First-principles data

[HSE06] orthorhombic AlPt2Mn (Cmmm) (remark: not the ground state): formation energy per atom = -0.98 eV per atom
[PBEsol] trigonal Al3Co4Nb2 (P-3m1): formation energy per atom = -0.34 eV per atom
[vdW-DF3-opt1] trigonal AuPt2La6 (P-31m): formation energy per atom = -0.56 eV per atom
[SevenNet-0 (machine-learned potential)] monoclinic Ga4PdCo2Ir (C2): formation energy per atom = -0.36 eV per atom
[PBEsol] tetragonal AlAgPdHf (P-42m): formation energy per atom = -0.49 eV per atom
[PBEsol] Y3Au4As4 (Immm): formation energy per atom = -0.68 eV per atom
[PBEsol] SrBi2HfO6 (R3): formation energy per atom = -2.32 eV per atom
[r2SCAN+D3(BJ)] K2CdSnI6 (R3) (remark: doubtful: it includes the strain energy of another functional's geometry): formation energy per atom = -1.25 eV per atom
[r2SCAN+rVV10] MoNbSeTe3 (P3m1) (remark: doubtful: it includes the strain energy of another functional's geometry): formation energy per atom = -0.52 eV per atom
[MACE-MPA-0 (machine-learned potential)] tetragonal CdAuBaGe2 (I-4m2): formation energy per atom = -0.43 eV per atom
[mBEEF] cubic V2MgS4 (Fd-3m) (remark: doubtful: it includes the strain energy of another functional's geometry): formation energy per atom = -1.25 eV per atom
[LDA] trigonal Ga2In2P3As (P3m1) (remark: doubtful: it includes the strain energy of another functional's geometry): formation energy per atom = -0.24 eV per atom
[r2SCAN] rhombohedral HfZrO4 (R-3m): formation energy per atom = -3.80 eV per atom
[RPA@r2SCAN] monoclinic HfZrSr2O6 (C2/m): formation energy per atom = -3.62 eV per atom
[r2SCAN] monoclinic C14H18Ag2Cl4N2 (C2/m) (remark: doubtful: it includes the strain energy of another functional's geometry): formation energy per atom = -0.19 eV per atom
[WC] BaTiP2 (R-3m) (remark: doubtful: it includes the strain energy of another functional's geometry): formation energy per atom = -0.96 eV per atom
[r2SCAN-L] tetragonal InCu2Y2 (P4/mbm) (remark: doubtful: it includes the strain energy of another functional's geometry): formation energy per atom = -0.41 eV per atom
[r2SCAN] trigonal Rh8HfMg3 (P3m1) (remark: doubtful: it includes the strain energy of another functional's geometry): formation energy per atom = -0.42 eV per atom
[r2SCAN] monoclinic Pt3SiGe4 (Pm): formation energy per atom = -0.25 eV per atom
[r2SCAN+D3(BJ)] trigonal Hf3SeTe5 (P3m1): formation energy per atom = -1.08 eV per atom
[r2SCAN] orthorhombic ReNiS4 (Cmmm) (remark: doubtful): formation energy per atom = -0.21 eV per atom
[PBEsol] tetragonal In2Cu2Au2TiHf (I-4): formation energy per atom = -0.15 eV per atom
[HSE06+D3(BJ)] trigonal Pd3Sb2S8 (P-3m1): formation energy per atom = -0.29 eV per atom
[GAM] tetragonal yttrium oxychloride (P4/nmm): formation energy per atom = -2.76 eV per atom; vs experiment: formation enthalpy -1005 kJ/mol (powder, 298 K, solution calorimetry in 4 N HCl)